{"formula": "Zr2AsTe", "sg": "R3m", "case": "(0001) surface plane", "xc": "r2SCAN meta-GGA", "surface energy [J m⁻²]": 0.85}
{"formula": "BGO (bismuth germanate)", "xc": "r2SCAN meta-GGA", "incompressibility [GPa]": 57}
{"formula": "La5Pt2Al3", "sg": "Cmcm", "xc": "r2SCAN meta-GGA", "E_form [eV per atom]": -0.76}
{"formula": "ordered CdSe0.5S0.5", "sg": "I-42d", "xc": "r²SCAN+rVV10", "pressure coefficient of the mean refractive index [10⁻³ per GPa]": -4.11, "largest stress-optical coefficient [per TPa]": 36.6, "max. AOFM for longitudinal acoustic waves [10⁻¹⁵ s³/kg]": 9.80, "maximum Brillouin figure of merit n⁷p²/(ρv) [10⁻⁹ m² s/kg]": 26.0}
{"formula": "L21 Co2FeGe", "xc": "r2SCAN meta-GGA", "ρ [g cm⁻³]": 8.83, "E_hull (compound itself excluded from the hull) [meV per atom]": -23, "cohesive energy per atom [eV per atom]": 4.69}
{"formula": "Ti2Sn3O10", "sg": "Cmm2", "xc": "r²SCAN+rVV10", "m*_DOS,e [m_e]": 1.67, "DOS effective mass md* for holes [m_e]": 2.01, "minimum energy separation to the next conduction band for states near the CBM [eV]": 0.23, "electron effective mass in the lightest direction [m_e]": 1.63, "largest principal value of the conduction-band effective mass tensor [m_e]": 3.45, "magnitude of the exchange splitting of the conduction band edge [eV]": 0.00}
{"formula": "Pd6Ag2P", "sg": "Fm-3m", "xc": "r2SCAN meta-GGA", "ρ [g cm⁻³]": 10.23, "E_hull (compound itself excluded from the hull) [meV per atom]": 7, "cohesive energy per atom [eV per atom]": 4.02, "DOS(EF) [per eV per atom]": 0.35}
{"formula": "C6Te2F12", "sg": "P2_1/c", "case": "(011) surface plane", "xc": "r2SCAN meta-GGA", "ionisation energy [eV]": 6.38}
{"formula": "Ga2Al4O9", "sg": "C2/m", "xc": "r2SCAN meta-GGA", "theoretical Kane energy at the minimum direct band gap [eV]": 2.22}
{"formula": "YIn7", "sg": "Fm-3m", "xc": "r2SCAN meta-GGA", "V/N [Å³ per atom]": 25.8}
{"formula": "BaMg2P2", "sg": "P-3m1", "xc": "derived from AMSET without the carriers' screening of phonons (r²SCAN's bands fitted to HSE06's, with spin-orbit coupling), and from the phonons' Boltzmann equation (r²SCAN+rVV10)", "maximum n-type thermoelectric figure of merit at 600 K (κL scaled from 300 K)": 0.234}
{"formula": "double perovskite tricalcium tungstate", "xc": "r²SCANh", "theoretical smallest valence-to-conduction band separation at the same k-point [eV]": 4.73, "bandgap calculated with spin–orbit coupling (SOC) [eV]": 4.44, "ρ [g cm⁻³]": 5.20, "E_hull (compound itself excluded from the hull) [meV per atom]": 8, "measured": "band gap 3.6 eV (powder, diffuse reflectance)"}